Calculations on Ga substituting for Sn in SnSi3C4 [P3m1] (under +1.5% of biaxial strain in the (0001) plane (on the ordered crystal's own axes), 1 in 4) with PBE (remark: doubtful) yield a substitution energy of -0.58 eV.

With r2SCAN+rVV10, we obtain for the (11-20) surface plane of magnesium zirconium nitride MgZrN2 [R-3m, rhombohedral] (film thickness 4.8 Å) a valence band maximum below the vacuum level of 3.55 eV.

With PBE, we obtain for the (10-11) surface of rhombohedral Sb [R-3m] (14.4 Å film) an electronic DOS in a window of about ±0.2 eV centered on the Fermi energy of 0.174 states/eV per atom.

Calculations on Cl12Cs3In2Li2Rb [R3m, rhombohedral] with vdW-DF yield a volume per atom of 30.3 Å^3/atom.

Calculations on the cobalt iridium silicide CoIrSi4 [P4/mmm, tetragonal] with PET-OMat-S (machine-learned potential) yield a ΔHf of -0.46 eV per atom.

With HSE06@PBE, we obtain for the (110) surface plane of gallium(III) phosphate (GaPO4) [C2221, orthorhombic] (film thickness 14.5 Å) an electron affinity χ of 3.63 eV.

Calculations on a S_As center (site 1 of 4) in Al5As4Sb [Cm, monoclinic] (1-in-12 replacement) with PBEsol (remark: doubtful) yield a net magnetic moment of the simulation cell (spin only) of 0.001 μ_B and a largest on-site spin moment of 0.000 μ_B.

With PBEsol, we obtain for the (11-20) surface plane of barium titanium nickel antimonide BaTiNi2Sb2 [R3m, rhombohedral] (film thickness 6.4 Å) a valence band maximum below the vacuum level of 3.63 eV.

With LDA, we obtain for the (110) surface plane of intermetallic CuIn4 [Ccce, orthorhombic] (film thickness 5.5 Å) (remark: doubtful: it includes the strain energy of another functional's geometry) a surface energy γ of 0.62 J/m².

With LDA, we obtain for TiSTe [P3m1] an average electron speed at the Fermi level of 2.419 10⁵ m/s.

Calculations on the (11-20) surface plane of sodium lithium phosphide NaLi5P2 [P3m1, trigonal] (film thickness 8.6 Å) with LDA yield an electron affinity χ of 2.73 eV.

With r²SCAN, we obtain for the (010) surface plane of GeSi2 [Imm2, orthorhombic] (11.8 Å thick hydrogen-passivated film) a valence band maximum below the vacuum level of 4.73 eV.

With PBEsol, we obtain for BInSb2 [P3m1, trigonal] an electronic DOS in a window of about ±0.2 eV centered on the Fermi energy of 0.260 states/eV per atom and an average electron speed at the Fermi level of 4.837 10⁵ m/s.

With LDA, we obtain for S2Sb2SnTe2 [R-3m, rhombohedral] (remark: doubtful: the average over energy may be far from the value at the Fermi level itself, and can even change the other way) an electronic DOS in a window of about ±0.4 eV centered on the Fermi energy of 0.352 states/eV per atom.

With PBEsol, we obtain for thorium oxide selenide (ThOSe) [P4/nmm, tetragonal] a volume per atom of 18.6 Å^3/atom. In experiments on it, the volume is 18.88 Å³/atom (100 K, diffraction).

With PBE+D3(BJ), we obtain for Bi4S3Te3 [C2/m] an a-axis length of 20.24 angstrom, a b-axis lattice constant of 4.184 angstrom, a unit cell dimension c of 7.142 angstrom, a ρ_calc of 7.242 g/cm^3, an average nearest-neighbor distance of 2.859 angstrom and a cell angle beta (conventional cell) of 94.50 degrees.

With AM05, we obtain for a Pd_Li center (3-fold site) in lithium hafnium tungsten oxide Li2HfWO6 [R3, rhombohedral] (1-in-8 replacement) a net magnetic moment of the simulation cell (spin only) of 1 μ_B and a largest on-site spin moment of 0.748 μ_B.

With PBE+D3(BJ), we obtain for a 2D sheet of lanthanum diiodide (LaI2) [I4/mmm, tetragonal] (2-layer) a work function of 3.82 eV.

With PBEsol, we obtain for a Cu_Rh center in intermetallic Ru3RhAl4 [Im-3m, cubic] (1-in-4 replacement) a substitution energy of 1.28 eV.

With PBE, we obtain for the (110) surface of antifluorite Li2Te [Fm-3m] (11.5 Å film) a surface energy γ of 0.32 J/m².

With r²SCAN, we obtain for a Ge_In center (next to 4 P) in Al3AsIn2P4 [R3m, rhombohedral] (1-in-8 replacement) an a-axis length of 4.005 angstrom, a unit cell dimension c of 49.17 angstrom, an average of the 4 shortest interatomic distances from the doping site of 2.430 angstrom and a relative change in volume per atom of -0.785 %.

With r²SCAN, we obtain for the lanthanum yttrium zirconium oxide LaYZr2O7 [Imma, orthorhombic] (remark: doubtful: the cell and its end members may not have kept one structure) a ΔH_mix relative to La2Zr2O7 (Fd-3m) and Y2Zr2O7 (Fd-3m) of 3.875 meV/atom.

With PBE0@PBE, we obtain for a sheet of Ga2TeSe [Cm] (2 layers) a theoretical Eg (direct) of 2.781 eV. Experiment gives GaTe0.5Se0.5 (alloy, monoclinic, C2/m) a band gap of 1.8 eV (nanostructure, photoluminescence).

With rSCAN, we obtain for the (11-20) surface of Al2NP [R3m] (3.5 Å film) (remark: doubtful: it includes the strain energy of another functional's geometry) a surface energy γ of 0.47 J/m².